Calculated properties

CrB-type YGe (Cmcm, No. 63)
functional: LDA
DOS within ~0.2 eV of EF: 0.486 states/eV per atom
average Fermi velocity: 4.753 10⁵ m/s

ZrFeCoGa (F-43m)
functional: PET-OMat-S (machine-learned potential)
compression modulus: 161 GPa

Si3C4 (C2/m, No. 12), +3% shear strain between [100] and [010]
functional: PET-OMat-S (machine-learned potential)
total energy per atom referenced to zero strain: 5.022 meV atom⁻¹
shear stress τ: 5.350 GPa

CsRbLi2SnO4 (P-1, No. 2)
functional: HSE06
calculated bandgap: 4.45 eV

Ti2PtAl3 (P63/mmc, No. 194)
functional: r2SCAN
DOS within ~0.4 eV of EF: 0.486 states/eV per atom
spin polarization ratio near the Fermi energy: -16.37 %
largest single-site spin moment (m_max): 1.005 μ_B

CsCdInCl6 (P312)
functional: r2SCAN
second-order elastic constant C33: 18.75 GPa
second-order elastic constant C44: 6.51 GPa
Poisson's ratio from the Hill-averaged bulk and shear moduli: 0.338
longitudinal acoustic velocity (polycrystalline average): 2.868 km s⁻¹
transverse acoustic velocity vT in polycrystalline form: 1.418 km s⁻¹
Debye characteristic temperature from elastic data: 146.3 K

ZnRh7 (Fm-3m, No. 225)
functional: PET-MAD-S 1.6 (machine-learned potential)
average volume per atom: 13.6 Å³ per atom

PtO (P42/m)
functional: PBEsol
average volume per atom: 11.9 Å³ per atom
expt.: PtO (P42/mmc): volume = 12.34 Å³/atom (diffraction)

InGa3PAs2Sb (P1, No. 1)
functional: HSE06
density ρ: 5.237 g/cm^3
average distance from each atom to its closest neighbor: 2.463 Å
a: 5.838 Å
unit-cell parameter b: 5.840 Å
c-axis lattice parameter: 7.123 Å
average of the 4 shortest interatomic distances from the In site: 2.640 Å

ZrTa2Fe3 (P4/mmm, No. 123)
functional: r2SCAN
transverse acoustic velocity vT in polycrystalline form: 2.581 km s⁻¹
Debye characteristic temperature from elastic data: 348.5 K

Mn2Hf2CSi2 (I4/mmm, No. 139), spins alternating (001) planes
functional: LDA
DOS within ~0.4 eV of EF: 0.739 states/eV per atom
largest single-site spin moment (m_max): 0.693 μ_B

antifluorite Rb2O
functional: GW (G0W0 from HSE06)
calculated minimum vertical band gap: 3.935 eV